{"formula": "Sn2GeSi", "sg": "C2/m", "case": "(001) facet, film thickness: 22.5 Å, termination: H", "xc": "DFT-PBE", "surface energy relative to the bulk and H2 molecules [J/m²]": 0.710}
{"formula": "wurtzite CdO", "sg": "P63mc", "measured": "CdO (cubic, Fm-3m): smallest direct gap 2.27 eV", "xc": "HSEsol", "calculated smallest direct gap [eV]": 1.006}
{"formula": "GaInSeTe", "sg": "R3m", "case": "nanosheet, 3-layer", "xc": "DFT-PBEsol", "hole mass (harmonic mean over directions) [m_e]": 1.790}
{"formula": "ZrS2", "sg": "P2_1/c", "case": "(001) facet, slab thickness = 6.2 Å", "xc": "PET-MAD-S 1.6+D3(BJ) (machine-learned potential)", "surface energy [J/m2]": 0.79}
{"formula": "MoP2", "sg": "P6_3/mmc", "case": "molybdenum-site niobium (NbMo), on 1 of 8 sublattice sites", "xc": "DFT-PBEsol", "remark": "doubtful: it includes the strain energy of another functional's geometry", "substitution energy [eV]": -0.21}
{"formula": "SnMg2S3", "sg": "P-3m1", "case": "(10-10) facet, slab thickness = 6.6 Å", "xc": "r²SCAN+D3(BJ)", "surface energy [J/m2]": 0.67}
{"formula": "NbNaO3", "sg": "R3c", "case": "(11-20) facet, slab thickness = 10.8 Å", "xc": "HSE06@PBE", "ionization potential [eV]": 7.71}
{"formula": "PtSnS4", "sg": "C2/m", "xc": "PBE+D3(BJ)", "formation energy [eV/atom]": -0.51}
{"formula": "BaSi6", "sg": "Cmcm", "measured": "a = 4.485, b = 10.375, c = 11.969 Å (X-ray powder diffraction, on the paper's own axes)", "xc": "DFT (LDA)", "density [g/cm³]": 3.752, "mean distance to the nearest neighbour [Å]": 2.499, "lattice constant a [Å]": 4.454, "lattice constant b [Å]": 10.29, "lattice constant c [Å]": 11.82, "mean distance from Ba to its 18 nearest neighbours [Å]": 3.407}
{"formula": "InGaNSb", "sg": "R3m", "case": "(11-20) surface, 5.8 Å film", "xc": "DFT-PBEsol", "mean distance to the nearest neighbour [Å]": 2.133, "distance between the film's outermost nuclei [Å]": 4.882, "shortest distance between two atoms [Å]": 1.851}
{"formula": "CuSr2O3", "sg": "Immm", "case": "neutral strontium antisite on the copper site (SrCu), 30 atoms per supercell", "xc": "DFT-PBE", "remark": "doubtful: the average over energy may be far from the value at the Fermi level itself, and can even change the other way", "density of states within about 0.4 eV of the Fermi level [states/eV per atom]": 0.154}
{"formula": "tetragonal scheelite BiVO4", "sg": "I41/a", "case": "(001) surface, 5.8 Å film", "xc": "DFT-PBEsol", "electron affinity [eV]": 4.61}
{"formula": "HfGeO4", "sg": "Cmmm", "xc": "DFT-r2SCAN", "electron effective mass [m_e]": 0.37}
{"formula": "CuPt-ordered GaAlAs2", "sg": "R3m", "case": "(11-20) surface, 4.0 Å film", "xc": "PET-OMAD-S+D3(BJ) (machine-learned potential)", "surface energy [J/m2]": 0.87}
{"formula": "Bi4SSe5", "sg": "Pm", "xc": "HSE06@PBE", "calculated band gap [eV]": 0.68}
{"formula": "ZrCaS3", "sg": "Pnma", "case": "(010) facet, slab thickness = 7.4 Å", "xc": "r²SCAN+D3(BJ)", "electron affinity [eV]": 4.01}
{"formula": "ZrTiSi4", "sg": "P21/m", "case": "(010) surface, 5.4 Å film", "xc": "DFT-PBE", "work function [eV]": 4.30}
{"formula": "AlScN2", "sg": "R-3m", "case": "(11-20) facet, slab thickness = 4.6 Å", "xc": "DFT-PBE", "surface energy [J/m2]": 2.89}
{"formula": "Hf2Zr3S10", "sg": "C2/m", "case": "sheet, 2 layers", "xc": "vdW-DF-cx", "ionization potential [eV]": 6.35}
{"formula": "Na3Cl2Br", "sg": "I4/mmm", "case": "(110) facet, slab thickness = 11.4 Å", "xc": "PBE0@PBE", "calculated band gap [eV]": 6.66}
{"formula": "PbC2O4", "sg": "P-1", "case": "nanosheet, 1-layer", "xc": "rev-vdW-DF2", "ionization potential [eV]": 6.08}
{"formula": "SnSi2O6", "sg": "C2", "xc": "DFT-PBE", "lattice constant a [Å]": 9.355, "lattice constant b [Å]": 4.957, "lattice constant c [Å]": 5.758}
{"formula": "w-BN", "case": "neutral interstitial hydrogen (H_i), 36 atoms per supercell", "xc": "DFT-PBEsol", "net spin moment of the cell [μB]": 1, "largest spin moment on one atom [μB]": 0.338}
{"formula": "Pb2SSe", "sg": "P4/nmm", "case": "(100) facet, slab thickness = 8.6 Å", "measured": "bulk PbS0.5Se0.5 (alloy, Fm-3m): band gap 0.33 eV (300 K)", "xc": "DFT-PBEsol", "calculated smallest direct gap [eV]": 1.123}
{"formula": "Mg2Br3I", "sg": "P3m1", "case": "Cu substituting for Mg (next to 6 Br), 1 in 8", "xc": "PBE+D3", "remark": "doubtful: the moment doesn't fit the electron count, so bands are partly filled on this k-mesh", "net spin moment of the cell [μB]": 0.774, "largest spin moment on one atom [μB]": 0.357}
{"formula": "MnLi2O2F", "sg": "Cc", "case": "(010) facet, slab thickness = 4.4 Å", "xc": "LDA+U", "largest spin moment on one atom [μB]": 3.752}
{"formula": "Ge3Si3N8", "sg": "C2", "case": "neutral N vacancy (site 3 of 4), 28-atom cell, from the pure elements", "xc": "PET-OMat-S (machine-learned potential)", "formation energy [eV]": 3.65}
{"formula": "PdNi3Fe4B8", "sg": "Cm", "xc": "revPBE", "energy of mixing from FeNiB2 and FePdB2 in the Pmn21 structure [meV/atom]": 19.22}
{"formula": "BiSbSe3", "sg": "R3m", "case": "nanosheet, 1-layer", "xc": "HSE06+D3(BJ)", "remark": "doubtful", "electron affinity [eV]": 4.90}
{"formula": "Pt6Si2Ge", "sg": "P-6", "xc": "PET-OMat-S (machine-learned potential)", "remark": "doubtful: the cell and its end members may not have kept one structure", "energy of mixing from Pt2Si and Pt2Ge in the P-62m structure [meV/atom]": -8.109}
{"formula": "AlNbO4", "sg": "P21", "case": "(100) surface, 4.9 Å film", "xc": "DFT-r2SCAN", "surface energy [J/m2]": 1.11}
{"formula": "Ga2In2Se3Te", "sg": "R3m", "case": "selenium-site arsenic (AsSe) (site 1 of 3), on 1 of 12 sublattice sites", "xc": "PBE+D3(BJ)", "calculated gap between filled and empty levels [eV]": 0.000}